DFT results

In4PAsSb2 (P3m1), under biaxial strain of -2.25% in the (0001) plane | DFT (PBE) | average volume per atom: 31.4 Å3/atom
PtIrGeSi (Pmn2_1), -1% strain applied along the [010] axis | CHGNet 0.3.0 (machine-learned potential) | average volume per atom: 15.7 Å3/atom
RuCoNi2Si8 (R-3m), +3.6% biaxial strain parallel to (11-20), zero out-of-plane strain | DFT (PBE) | calculated energy gap: 0.00 eV
AlBN2 (P3m1) | DFT (LDA) | average volume per atom: 8.0 Å3/atom
MnCoNi6 (C2/m), under biaxial strain of -1% in the (001) plane | DFT (PBE) | calculated energy gap: 0.00 eV
Sn5Ge7 (C2), under biaxial strain of +1.5% in the (010) plane | DFT (r2SCAN) | average volume per atom: 25.6 Å3/atom
γ-MgH2 (Pbcn), started as Pca21 | vdW-DF | average volume per atom: 10.4 Å3/atom [observed: MgH2 (P42/mnm): volume 10.27 Å³/atom (diffraction)]
HfSi3O8 (C2), -1.6% strain applied along the [001] axis | DFT (PBE) | strain energy: 0.737 meV atom⁻¹ | stress along the uniaxial loading direction (positive for tension): -0.534 GPa
Mg2CrSO8 (Amm2) | DFT (PBEsol) (remark: doubtful) | hole effective mass (harmonic mean over directions): 1.881 m_e
BeZn3S4 (P3m1), under biaxial strain of +1% in the (11-20) plane | DFT (PBEsol) | me*: 0.21 m_e
ordered W0.5Mo0.5 (Cmmm) | revPBE (remark: doubtful: it includes the strain energy of another functional's geometry) | energy difference ΔE with respect to the Imma phase: 5.57 meV atom⁻¹
Co4Pt2TiNiAl8 (Imm2), under biaxial strain of +1% in the (001) plane | DFT (PBE) | average volume per atom: 13.3 Å3/atom